First-principles data

## ZnInAsTe (space group R3m)
HSEsol results
static dielectric constant: 12.1

## GaSiO3 (space group P-31m)
r2SCAN0 results
static dielectric constant: 7.3

## LuGaO3 (space group P6_3cm)
r2SCAN results
static dielectric constant: 12.1

## Ca3MgSi2O8 (space group Pmc2_1)
r2SCAN+U results
static dielectric constant: 8.7

## Hf3SnO8 (space group P2)
r2SCAN results
static dielectric constant: 18.6
lab value: Hf3SnO8 (alloy, Pbcn): static permittivity = 13 (dielectric measurement)

## Cu2CdSiSeS3 (space group Cm)
r2SCANh results
static dielectric constant: 9.2

## LaSiBO5 stillwellite (space group P3_1)
r2SCANh results
static dielectric constant: 10.5

## Ca3Pb2O7 (space group Cmc2_1)
r2SCANh results
static dielectric constant: 18.1

## HfGeO4 (space group I41/a)
r2SCAN results
static dielectric constant: 16.2

## Mg3BiSb (space group P3m1)
r2SCAN+rVV10 results
static dielectric constant: 27.1

## Na2H4TeO6 (space group C2/c)
r2SCAN+rVV10 results
static dielectric constant: 5.2

## calcite-type AlBO3
r2SCAN0 results
static dielectric constant: 7.8

## Mn2Te3O8 (space group C2/c)
r2SCAN+U, with HSE06's ε∞ results
static dielectric constant: 16.7

## Sc3Al5O12 (space group Ia-3d)
r2SCAN results
static dielectric constant: 17.0

## HgWO4 (space group C2/c)
r2SCANh results
static dielectric constant: 11.8

## perovskite YScO3
r2SCAN results
static dielectric constant: 26.3
lab value: YScO3 (amorphous): static permittivity = 17 (film)